Calculated properties

Formula; Space group; Case; Functional; Remark; Result; observed
CdHgNi4O8; F-43m; -; DFT-PBE; -; "density of states within about 0.4 eV of the Fermi level 0.517 states/eV per atom; spin polarisation near the Fermi level 73.63 %; largest spin moment on one atom 0.733 μB"; -
SnTe; R-3m; in the GeTe lattice; DFT-r2SCAN; doubtful; density of states within about 0.2 eV of the Fermi level 0.148 states/eV per atom; -
Pt2PdNiSi4; Pm; -; DFT-PBE; -; density of states within about 0.2 eV of the Fermi level 0.300 states/eV per atom; -
Hf3TiN4; Pm-3m; in the Hf3ZrN4 lattice; DFT-PBE; -; density of states within about 0.2 eV of the Fermi level 0.408 states/eV per atom; -
RbOH; P2_1/m; under biaxial strain of -0.8% in the (001) plane; DFT-PBE; -; "lattice constant a 4.190 Å; lattice constant b 4.209 Å; lattice constant c 6.391 Å; density 3.119 g/cm³; mean distance to the nearest neighbour 1.584 Å; shortest distance from O to its first shell of neighbours 0.973 Å"; unstrained RbOH (P21/m): density 3.203 g/cm³ (284 K)
Sr2HgB2O6; R-3m; under biaxial strain of -3% in the (0001) plane; PET-OMAD-S+D3(BJ) (machine-learned potential); -; "energy relative to the unstrained cell 19.79 meV/atom; mean in-plane stress, positive in tension -8.757 GPa"; -
TaVC2; P-6m2; at 3 GPa; DFT-PBE; -; "density of states at the Fermi level 0.425 states/eV per atom; mean Fermi velocity 4.214 10⁵ m/s"; -
Ga5AlN4P2; Cm; +1% biaxial strain in the (001) plane; DFT-PBE; -; calculated band gap 0.00 eV; -
Bi2Te3; R-3m; -; LDA (VWN); -; calculated smallest direct gap 0.184 eV; smallest direct gap 0.18 eV
ZrN; P6_3/mmc; -; DFT-PBEsol; -; "density 7.128 g/cm³; mean distance to the nearest neighbour 2.310 Å; lattice constant a 3.166 Å; lattice constant c 5.647 Å; mean distance from the Zr site to its 6 nearest neighbours 2.310 Å"; ZrN (phase not stated): density 7.09 g/cm³ (cubic)
Ca2SiO4; P2_1/c; under uniaxial strain of -1.5% in the [100] direction; MACE-MPA-0+D3(BJ) (machine-learned potential); -; volume 13.5 Å³/atom; unstrained Ca2SiO4 (P21/c): volume 12.37 Å³/atom (diffraction)
Fe3Ir3AsP2; Pm; -; DFT-PBE; -; net magnetic moment 0.68 μB/atom; -
MnPtCo2Ni4; Pmm2; -; AM05; -; net magnetic moment 1.01 μB/atom; -
AlNb; P4/mmm; on the lattice of AlMn; DFT-PBE; doubtful; mean Fermi velocity 6.702 10⁵ m/s; -
GeO2; Cc; +0.75% biaxial strain in the (001) plane; DFT-PBE; -; calculated smallest direct gap 3.322 eV; unstrained GeO2 (rutile, P42/mnm): band gap 4.68 eV (10 K, optical absorption)
CoZn2V2O8; C2/c; -; PBE+U; -; largest spin moment on one atom 2.700 μB; -
SnWO5; Pmn2_1; under uniaxial strain of +3% in the [100] direction; HSE06@PBE; -; calculated band gap 2.52 eV; -
WMo3S8; Imm2; under biaxial strain of +2% in the (010) plane; PBE+D3(BJ); -; "lattice constant a 3.213 Å; lattice constant b 24.01 Å; lattice constant c 5.565 Å; density 5.633 g/cm³; mean distance to the nearest neighbour 2.414 Å; shortest distance from S to its first shell of neighbours 2.411 Å"; -
Cd3Y2Pb3; P-6m2; -; PET-OMat-S (machine-learned potential); -; formation energy -0.09 eV/atom; -
α-Ti; P63/mmc; -; RPBE; -; "density of states within about 0.2 eV of the Fermi level 1.109 states/eV per atom; mean Fermi velocity 2.690 10⁵ m/s"; -
cubic spinel MgV2O4; -; -; DFT-PBE; not the ground state; net magnetic moment 0.57 μB/atom; -
CaMnN2; P63/mmc; spins ferromagnetic; DFT-PBEsol; -; net magnetic moment 0.73 μB/atom; -
Hf2TiGeSi4; Pm; under uniaxial strain of -1.2% in the [010] direction; DFT-PBE; -; "density of states within about 0.2 eV of the Fermi level 0.442 states/eV per atom; energy relative to the unstrained cell 1.172 meV/atom; uniaxial stress, positive in tension -1.871 GPa"; -
CrFePtNi; Pmm2; under biaxial strain of +1.5% in the (100) plane; revTPSS; -; "density of states within about 0.4 eV of the Fermi level 0.914 states/eV per atom; largest spin moment on one atom 2.873 μB"; -
ScPb2SbO6; Fm-3m; -; revTPSS; -; calculated smallest direct gap 2.727 eV; -
CoZnTe2; P-4m2; -; DFT-r2SCAN; -; largest spin moment on one atom 2.077 μB; -
wurtzite BP; P63mc; -; DFT-PBEsol; -; calculated smallest direct gap 2.689 eV; BP (F-43m): smallest direct gap 4.25 eV (film, photo- and electroreflectance)
TaNbCN; P-6; under uniaxial strain of +1% in the [0001] direction; PET-OMat-S (machine-learned potential); -; "energy relative to the unstrained cell 1.785 meV/atom; uniaxial stress, positive in tension 4.987 GPa"; -
HfS2; -; 2D sheet, in the TiS2 lattice; DFT-r2SCAN; -; electron affinity 5.41 eV; -
wurtzite MgTe; P63mc; -; vdW-DF-cx; without LO-TO splitting; highest zone-center phonon frequency 262 cm-1; -
GeSi2N4; Pm; at 3 GPa; DFT-PBEsol; -; "lattice constant a 7.720 Å; lattice constant b 2.955 Å; lattice constant c 7.731 Å; density 4.009 g/cm³; mean distance to the nearest neighbour 1.747 Å; shortest distance from Si to its first shell of neighbours 1.716 Å"; -
SnCdO2; P4mm; -; revPBE+D3(BJ); -; calculated band gap 0.64 eV; -